DFT results

r2SCAN+rVV10 predicts that stannite Cu2HgGeS4 (I-42m) has a calculated min. direct gap of 0.317 eV. In experiments on Cu2HgGeS4 (high-temperature orthorhombic, Pmn21), the band gap is 1.6 eV. GGA-PBEsol gives orthorhombic Al2 Ca1 Se2 Te2 (Pnc2, #30) (in the unit cell of SrAl2Te2Se2) a calculated min. direct gap of 1.967 eV. HSE gives orthorhombic tin cadmium selenide SnCdSe2 (Pmmn, #59) a calculated min. direct gap of 1.106 eV. r²SCAN gives tetragonal thallium zinc fluoride Tl2ZnF4 (I4/mmm, #139) a calculated min. direct gap of 4.040 eV. HSE gives hexagonal lithium oxide LiO (P-62m, #189) (at 3 GPa) a calculated min. direct gap of 5.074 eV. Measurements on LiO (P63/mmc) at ambient pressure find an optical gap of 3.0 eV (powder, 295 K, UV/Vis diffuse reflectance). M06-SX predicts that tetragonal Ge1 Mg1 N2 (I-42d, #122) has a calculated min. direct gap of 4.420 eV. When Ge1 Mg1 N2 (Pna21) is measured, the band gap is 4.28 eV (film, optical transmittance). HSE gives hexagonal O2 Si1 (P6_322, #182) (under uniaxial strain of +0.8% in the [0001] direction) a calculated min. direct gap of 7.351 eV, an energy difference ΔE with respect to the unstrained lattice of 0.723 meV per atom and a σ (uniaxial, tension positive) of 1.830 GPa. When unstrained O2 Si1 (P42/mnm) is measured, the optical gap is 8.75 eV (single crystal, 290 K, optical absorption threshold). r2SCANh predicts that SrZnOTe (P63mc) (+0.75% biaxial strain in the (10-10) plane) has a calculated min. direct gap of 2.928 eV. HLE16 predicts that tetragonal Cd1 Na1 O4 P1 (I-4, #82) has a calculated min. direct gap of 5.258 eV. DD-r2SCANH gives monoclinic I3 P1 Zn3 (Pm, #6) a calculated min. direct gap of 3.617 eV. HSE gives Cu2S (Pn-3m) a calculated min. direct gap of 2.796 eV. In experiments on Cu2S (monoclinic low chalcocite, P21/c), the smallest direct gap is 1.47 eV (nanostructure, film, UV-visible reflectance). HISS predicts that monoclinic calcium magnesium rubidium iodide CaMgRb2I6 (Pm, #6) has a calculated min. direct gap of 4.365 eV. HSE gives orthorhombic Al4 As3 P1 (Amm2, #38) (at 2 GPa) a calculated min. direct gap of 2.058 eV. GW (G0W0@HSE06) gives tetragonal indium aluminum phosphide InAlP2 (P-4m2, #115) (under biaxial strain of +3% in the (100) plane, other dimensions fixed) a calculated min. direct gap of 2.105 eV. In the lab, In0.5Al0.5P (zincblende random alloy, F-43m) shows a smallest direct gap of 2.6 eV (film, low-temperature optical absorption). HSE gives trigonal beryllium cadmium zinc sulfide Be2CdZnS4 (P3m1, #156) a calculated min. direct gap of 2.994 eV and a hole effective mass (harmonic mean over directions) of 0.625 m_e. LDA gives monoclinic strontium scandium oxide Sr2Sc2O5 (C2/m, #12) a calculated min. direct gap of 3.679 eV. CAM-B3LYP predicts that rhombohedral Al2 B2 Ga1 P5 (R3m, #160) (in the unit cell of GaAl2B2As5) has a calculated min. direct gap of 4.283 eV. GGA-PBEsol predicts that monoclinic K1 La1 Rb1 Te4 Y1 (P2/m, #10) (under biaxial strain of +1.6% in the (001) plane, other dimensions fixed) has a calculated min. direct gap of 1.465 eV. HSE gives orthorhombic O4 Sb1 Ta1 (Cmc2_1, #36) a calculated min. direct gap of 4.182 eV. Experiment gives O4 Sb1 Ta1 (Pna21) a band gap of 3.7 eV (powder, diffuse reflectance). GGA-PBEsol predicts that triclinic yttrium lutetium tungsten oxide YLu5WO12 (P1, #1) has a calculated min. direct gap of 2.817 eV. LDA gives ScZn2BiO6 (R3) a calculated min. direct gap of 1.301 eV. optB88-vdW predicts that triclinic C2 Ge1 N2 S2 (P-1, #2) (in the unit cell of SnC2N2S2) has a calculated min. direct gap of 2.169 eV. BLYP gives AlB3N4 (P-4m2) a calculated min. direct gap of 3.820 eV. HSE predicts that V2MoO8 (Cmm2) (+1% uniaxial strain along [100]) has a calculated min. direct gap of 2.637 eV.